Formula; Symmetry; System; Method; Calculated band gap [eV]; experiment
SnAs4S7; No. 8; -; hybrid DFT (HSE06); 0.88; -
BaCuBSe3 (001) surface; No. 12; 21.2 Å thick film; hybrid DFT (HSE06); 1.79; -
ordered Sr0.5Ca0.5NbO3 (100) surface; No. 121; 8.4 Å thick film; DFT-PBEsol; 0.00; -
PrAlH6 (11-20) surface; No. 166; 15.7 Å thick film; hybrid DFT (HSE06); 3.05; -
RuSbAs; No. 14; -; DFT (r2SCAN); 0.36; -
Nb4GeSe8; No. 12; -; hybrid DFT (HSE06); 0.00; -
Fe2AlB2; No. 127; -; hybrid DFT (HSE06); 0.00; Fe2AlB2 (Cmmm): band gap = 0 eV (metallic, no gap)
Hf4IrAs (101) surface; No. 124; 4.2 Å thick film; MS-PBEl; 0.00; -
ZrV2; P63/mmc; -; HSE12s; 0.00; ZrV2 (Fd-3m): band gap = 0 eV (a metal, no gap)
Ir5Rh4 (001) surface; No. 71; 22.8 Å thick film; r²SCAN+D3(BJ)-ATM+SOC; 0.00; -
Li2TeF6 (10-10) surface; No. 162; 13.1 Å thick film; DFT (r2SCAN); 4.55; -
LaCu2Zn4; No. 139; -; HSEsol; 0.00; -